Computed values

* Ba₂NiSbO₆ (space group Fm3̄m): DFT-r2SCAN density of states within about 0.4 eV of the Fermi level 0.177 states/eV per atom
* RhPd (space group R3̄m): vdW-DF2 resistivity times mean free path, ρλ (in the basal plane) 4.670 10⁻¹⁶ Ω m², resistivity times mean free path, ρλ (along c) 4.691 10⁻¹⁶ Ω m²
* SrBaMgPAs (space group Cmc2₁): DFT-r2SCAN static dielectric constant 15
* MgZnO₂ (space group P6̄m2): CAM-B3LYP computed smallest direct gap 6.915 eV [observed: MgZnO2 (alloy, P63mc): band gap 4.5 eV (film)]
* InGa₅AlAs₇ (space group R3m): DFT-r2SCAN lowest optical phonon at the zone centre (negative if imaginary) 33.71 cm⁻¹, mean lattice thermal conductivity at 300 K 22.04 W/(m K), lattice thermal conductivity across the c axis at 300 K 25.69 W/(m K), lattice thermal conductivity along the c axis at 300 K 14.75 W/(m K), mean lattice thermal conductivity at 300 K with a single isotope of each element 22.36 W/(m K)
* Pb₄Ta₂O₉ (space group P6₃/m): DFT-r2SCAN formation energy -2.1 eV per atom
* SnSi₃ (space group Cm), under biaxial strain of -1.5% in the (001) plane: SevenNet-0 (machine-learned potential) lowest optical phonon at the zone centre (negative if imaginary) 75.62 cm⁻¹
* Co₃InC (space group Pm3̄m): WC density of states within about 0.4 eV of the Fermi level 0.882 states/eV per atom